Computed values

Experimentally, Na2Te (Fm-3m) has a = 7.314 Å (antifluorite) and a density of 2.9 g/cm³. PBEsol predicts that antifluorite disodium telluride has a cell length a of 7.252 Å, a theoretical density of 3.022 g cm⁻³, a ⟨d<sub>NN</sub>⟩ of 3.140 Å and an avg. distance from Na to its 4 NNs of 3.140 Å. PBEsol predicts that CrB-type niobium monoboride has an EPC constant λ of 0.231 and an electron mean free path at 300 K of 17.02 nm. r2SCAN gives the gold silver antimonide AuAg<sub>2</sub>Sb [P-3m1] a lowest zone-center optical phonon frequency (negative if imaginary) of 33.82 cm⁻¹. In experiments on InP (zinc blende (B3), F-43m) at ambient pressure, the highest zone-centre phonon is 306.9 cm⁻¹ (confocal micro-Raman). PET-OMAD-S (machine-learned potential) predicts that zincblende indium monophosphide (at 6 GPa) (remark: without LO-TO splitting) has a maximum zone-center phonon frequency (no LO-TO splitting) of 328 cm⁻¹.